DFT-HSE06 gives AlAg [#164] (4 + 4 superlattice) a mean atomic volume of 17.0 Å³ per atom. As measured, AlAg (R-3m) has a volume of 17.18 Å³/atom (diffraction). SG4 gives Mo4Ir2PtAg [#25] a mean atomic volume of 14.8 Å³ per atom. DFT-r2SCAN predicts that YSeF [C2/m] has a mean atomic volume of 21.3 Å³ per atom. In experiments on YSeF (Pnma), the volume is 21.28 Å³/atom (diffraction). PET-OMat-S (machine-learned potential) predicts that MnCoNi2 [#123] has a mean atomic volume of 11.2 Å³ per atom. DFT-PBEsol predicts that Ba2SrMgSe4 [#10] has a mean atomic volume of 30.1 Å³ per atom. DFT-PBEsol gives Y2RuZnB [P4/mmm] a mean atomic volume of 19.5 Å³ per atom. PET-OMat-S (machine-learned potential) predicts that Ti2Zn3Rh3 [R-3m] (1 + 1 superlattice) has a mean atomic volume of 14.5 Å³ per atom. DFT-r2SCAN predicts that BaSrGaNbO6 [#216] (1 + 1 superlattice) has a mean atomic volume of 12.7 Å³ per atom. DFT-PBEsol predicts that ZrTiPt2Si4 [#12] (2 + 2 superlattice) has a mean atomic volume of 15.7 Å³ per atom. DFT-PBEsol gives fergusonite LuNbO4 [C2/c] a mean atomic volume of 11.7 Å³ per atom. rev-vdW-DF2 gives LaRhBC [#129] a mean atomic volume of 14.7 Å³ per atom. DFT-PBEsol predicts that VRu2Zn [#225] has a mean atomic volume of 13.1 Å³ per atom.